First-principles data

compound, symmetry, system, method, remark, result, experiment
Ca4SnGeTe6, C2/m, -, DFT (PBEsol), -, volume per atom 30.5 Å³ per atom, -
Hf3NbC3N, Amm2, -, DFT (r2SCAN), -, formation enthalpy -1.31 eV per atom, -
In2GaAs3, C2/m, on the lattice of In2GaSb3, DFT (PBEsol), -, ⟨d_NN⟩ 2.626 Å; ⟨d⟩ from the As site to its 8 NNs 3.200 Å, -
A15 V3Au, -, "+2% strain along the [110] axis, no transverse cell relaxation", PBEsol+DMFT, -, largest long-lived d-shell local moment in the paramagnetic state 0.585 Bohr magnetons; maximum equal-time d-shell moment 2.016 Bohr magnetons; quasiparticle mass enhancement 1/Z 1.559, -
C7H3F2As, P21/m, P = 4 GPa, rVV10, doubtful: the cell isn't fully relaxed, volume per atom 10.8 Å³ per atom, -
CuZr2Sb3, P-4m2, (001) in-plane biaxial strain of -1%, SevenNet-l3i5 (machine-learned potential), -, volume per atom 22.1 Å³ per atom, unstrained CuZr2Sb3 (P-4m2): volume 22.51 Å³/atom (diffraction)
HfZr3S3Se5, Cm, P = 2 GPa, rev-vdW-DF2, doubtful: the gap is so narrow that the bands may be crossed or inverted, theoretical smallest direct gap 0.293 eV, -
MnFeGe, P63/mmc, -, DFT (PBEsol), -, volume per atom 11.7 Å³ per atom, -
Nb3Zr2W3, Immm, in the Nb3V2W3 lattice, PET-MAD-S 1.6 (machine-learned potential), -, Voigt–Reuss–Hill shear modulus 61.17 GPa; Young's modulus (Voigt–Reuss–Hill average) 167.5 GPa; Voigt-Reuss-Hill Poisson ratio ν_VRH 0.369; polycrystalline P-wave velocity 4.777 km s⁻¹; v_t (polycrystal) 2.176 km s⁻¹; θ_D from the mean sound velocity 288.2 K, -
Sn2TeO6, P-31m, -, HSE06+D3(BJ), -, theoretical bandgap 2.84 eV, -
full-Heusler MnCo2Al, -, -, hybrid DFT (HSE06), doubtful, bulk modulus B 92 GPa, -
HfNb2P, Cmcm, P = 20 GPa, hybrid DFT (HSE06), -, average DOS within approximately ±0.2 eV of the Fermi level 0.309 states/eV per atom, -
VRu3, Pm-3m, -, vdW-DF-C09, -, volume per atom 13.4 Å³ per atom, -
K2AgAuS2, C2/m, -, DFT (PBEsol), -, volume per atom 26.3 Å³ per atom, -
C8H18N2Se4, C2/m, in the C8H18N2S4 lattice, r2SCAN+rVV10, -, m_h* (harmonic average over directions) 2.926 m_0, -
InCuS, R-3m, -, DFT (PBEsol), -, formation enthalpy -0.02 eV per atom, -